DFT results

When L12 FePt3 (Pm-3m, #221) is calculated with DFT-r2SCAN (remark: not the ground state), the magnetization M is 1.19 μB/atom. In experiments on Fe0.25Pt0.75 (alloy, Fm-3m), the saturation moment per atom is 0.94 μB (4.2 K, magnetization). We ran DFT-PBEsol on CrB-type YGe (under biaxial strain of -1.6% in the (001) plane) (remark: without LO-TO splitting) and found that its maximum zone-center phonon frequency (no LO-TO splitting) is 224 1/cm. We ran AM05 on Mg3AgCu2 (P-3m1, #164) and found that its cell volume per atom is 15.9 A^3/atom. When Ta5NbC4 (P4/m, #83) (under 1.5 GPa) is calculated with PBEsol+DMFT, the long-time d-shell moment in the paramagnet (maximum over sites) is 0.084 Bohr magnetons, the largest instantaneous d-shell moment m_inst is 1.663 Bohr magnetons and the quasiparticle mass enhancement factor m*/mb is 1.020.